Ta4NbC4H (I4/m) / r²SCAN / atomic volume: 11.0 Å³ per atom
BaAgScTe3 (Cmcm, #63) / r2SCAN+rVV10 / ΔEf: -1.35 eV/atom
Na2ZrN2 (P-3m1) / r2SCAN+rVV10 / volumetric mass density: 3.20 g cm⁻³ / E_coh: 4.45 eV/atom / density of states at the Fermi energy: 0.231 per eV per atom
dilute Sb in Cu (800 °C, −0.5 GPa) / PBEsol (remark: positive pressure is hydrostatic tension) / energy barrier for exchange: 0.456 eV / relaxation volume of the solute: 10.9 Å^3 / jump attempt frequency: 3.22 THz
CuSe3Br (Pmna, #53) / r2SCAN+rVV10 / atomic volume: 24.9 Å³ per atom; vs observed: volume = 24.80 Å³/atom (diffraction)
Ca3Zr2Ta2N8 (C2/m, #12) / HSE06 / computed bandgap energy: 1.93 eV
AcPt (Pm-3m, #221), (211) facet / PBE / surface formation energy: 0.63 J m⁻²
KMgH2F (P4/mmm) / HSE06 / computed minimum direct band gap: 4.92 eV
Tl2TeI6 (P21/c, #14) / r2SCAN+rVV10 / atomic volume: 40.1 Å³ per atom; vs observed: volume = 40.12 Å³/atom (diffraction)
SrLuPd2Ag (Pmmn) / r²SCAN / volumetric mass density: 8.65 g cm⁻³ / E_compound − E_competing phases: 48 meV per atom / E_coh: 4.08 eV/atom / density of states at the Fermi energy: 0.44 per eV per atom
NaHgF3 (R3c, #161) / HSE06 / computed bandgap energy: 3.43 eV
RhCu2Be2 (I4/mmm, #139) / r²SCAN / net spin moment: 0.00 μB/atom
lithium aluminum disulfide (LiAlS2) (Pna21, #33) / r²SCAN / volumetric mass density: 2.05 g cm⁻³ / E_compound − E_competing phases: -89 meV per atom / E_coh: 4.24 eV/atom
gallium orthoarsenate (GaAsO4) (P-421m, #113), (100) facet / DD-RSH-CAM, with the vacuum from r2SCAN+rVV10 / DD-RSH-CAM ionization potential: 10.23 eV / electron affinity (EA) from the DD-RSH-CAM hybrid functional: 6.14 eV
SrCdZnF6 (Aea2, #41) / r²SCAN / computed minimum direct band gap: 4.80 eV
GeO2-LAU at T = 202 K and p = 1 bar, Kr, single gas / VASP (PBE-TS) / intracrystal diffusional barrier: 13.6 RT / log10 of the Henry coefficient in mmol g⁻¹ bar⁻¹: 2.67